Simulation summary

According to vdW-DF2, RbBiGeS4 [P21/c] has a formation energy of -0.71 eV/atom.
At the SCAN level, brucite magnesium dihydroxide shows a formation energy of -1.90 eV/atom. Experiment gives Mg(OH)2 (P-3m1) a formation enthalpy of -924.3 kJ/mol (at 298 K).
At the r2SCANh level, weissbergite (thallium antimony sulfide) [P-1] (structure relaxed with r2SCAN+rVV10) shows a computed band gap of 1.98 eV. Experiment gives it a band gap of 1.56 eV (300 K, indirect, reflectivity).
At the vdW-DF3-opt2 level, scheelite-type lead(II) molybdate shows an elastic constant C33 of 95.2 GPa, an elastic constant C44 of 27.0 GPa and an elastic constant C66 of 40.9 GPa. Measurements on PbMoO4 (I41/a) find a C33 of 91.7 GPa (single crystal), a C44 of 26.7 GPa (wulfenite, 298 K) and a C66 of 34.8 GPa (single crystal).
According to HSE06 with spin-orbit coupling, K4Ge(P2S6)2 [C2/c] (structure relaxed with r2SCAN+rVV10) has a computed band gap of 3.16 eV. Experiment gives K4Ge(P2S6)2 (monoclinic) a band gap of 3.0 eV (single crystal).
According to r²SCAN, InI [Cmcm] (remark: of the electrons alone, at long wavelengths) has a refractive index of 2.86 and a birefringence of 0.185.
At the BLYP level, K2Ce(PO4)2 [I41/amd] shows a formation energy of -2.63 eV/atom.
According to RPBE, LiGaS2 [Pna21] has a lattice constant a of 6.681 Å, a lattice constant b of 8.039 Å and a lattice constant c of 6.381 Å. In experiments on it, a = 6.519, b = 7.872, c = 6.238 Å (diffraction, on the paper's own axes).